Simulation summary

compound, symmetry, system, theory, remark, result, experiment
Sr2BaPbS4, P2/m, -, PET-OMAD-S (machine-learned potential), -, "Voigt–Reuss–Hill shear modulus 28.04 GPa; Hill-averaged Young's modulus 70.81 GPa; Hill-averaged Poisson ratio 0.263; polycrystalline longitudinal sound velocity 4.243 km s⁻¹; speed of sound (shear waves, polycrystal) 2.407 km s⁻¹; Debye temperature from elastic wave velocities 263.1 K", -
rhombohedral VFe4AlSi2, R-3m, (10-10) in-plane biaxial strain of -1.5%, r2SCAN, -, total energy per atom referenced to zero strain 8.666 meV/atom; ⟨σ_∥⟩ (tension positive) -8.905 GPa, -
hexagonal LiAuGe2, P-6m2, -, PET-MAD-S 1.6 (machine-learned potential), -, formation energy 0.43 eV atom⁻¹, -
Be2SSe, I-42d, "+1.6% uniaxial strain along [100], other dimensions held", r2SCAN, -, calculated E_g (direct) 3.246 eV, -
tetragonal CaSn2Sb, P4/mmm, -, r2SCAN, -, unit-cell edge length a 4.641 angstrom; c-axis length 5.025 angstrom; mass per unit volume 6.126 g/cm³; ⟨d_NN⟩ 3.281 angstrom, -
cubic cuprous hexafluorophosphate (CuPF6), Fm-3m, -, PBEsol, doubtful, low-frequency dielectric constant 5.5, -
orthorhombic Ti2CuAl, Amm2, -, HSE06, -, lowest optical phonon frequency at Γ (imaginary shown as negative) 118.8 cm-1, -
tetragonal MgCdHg2Te4, P-42m, -, revTPSS, -, electron effective mass 0.05 m_e, -
monoclinic Fe2O5, C2/m, -, HSE06, not the ground state, net magnetization 0.99 μB/atom, -
trigonal PdAu2Cu9, P-3m1, -, optPBE-vdW, -, formation energy -0.07 eV atom⁻¹, -
hexagonal LaZnPb, P63mc, -, PBEsol, -, atomic volume 25.7 Å³ per atom, -
monoclinic Ir2Rh2Cu, Cm, -, PBEsol, -, lowest optical phonon frequency at Γ (imaginary shown as negative) 145.5 cm-1, -
trigonal SrLuZn2Si2, P-3m1, -, HSE06, -, average DOS within approximately ±0.2 eV of the Fermi level 0.376 states/eV per atom, -
Nb3Pd, Pm-3n, -, r2SCAN, without LO-TO splitting, highest-frequency Γ mode without LO–TO splitting 246 cm-1, -
RuAl3, P-3m1, -, r2SCAN, -, product of resistivity and electron mean free path along the c direction 6.951 10⁻¹⁶ Ω m², -
Mg5Ag3, Cmmm, -, PET-OMat-S (machine-learned potential), -, lowest optical phonon frequency at Γ (imaginary shown as negative) 40.30 cm-1, -
rhombohedral YScCS, R3m, -, HSE06, -, formation energy -1.49 eV atom⁻¹, -
Heusler FeCo2Ga, -, (001) in-plane biaxial strain of +1.6%, rSCAN, -, net magnetization 1.31 μB/atom, unstrained FeCo2Ga (Fm-3m): saturation moment per atom 1.29 μB
K2NaRhH6, P-3m1, -, HSE06, -, electron effective mass 0.74 m_e, -
orthorhombic Ca2RhNi2, Immm, -, HSE06, -, average DOS within approximately ±0.2 eV of the Fermi level 0.289 states/eV per atom, -
hexagonal molybdenum mononitride (MoN), P63/mmc, at 4.5 GPa, TPSS, -, atomic volume 10.0 Å³ per atom, MoN (P63mc) at ambient pressure: volume 10.01 Å³/atom (diffraction)
CsMgSb, P4/nmm, -, PBEsol, -, Debye temperature from elastic wave velocities 170.2 K, -
cubic ZrNiCuAl, F-43m, -, rev-vdW-DF2, -, average DOS within approximately ±0.2 eV of the Fermi level 0.449 states/eV per atom; average band velocity magnitude at E_F 3.767 10⁵ m/s; Voigt–Reuss–Hill shear modulus 47.67 GPa; Hill-averaged Young's modulus 129.0 GPa; elastic stiffness coefficient c11 194.3 GPa; elastic stiffness coefficient c12 121.6 GPa, -
InGaSTe2, Cc, -, PBEsol, -, calculated E_g (direct) 1.167 eV, -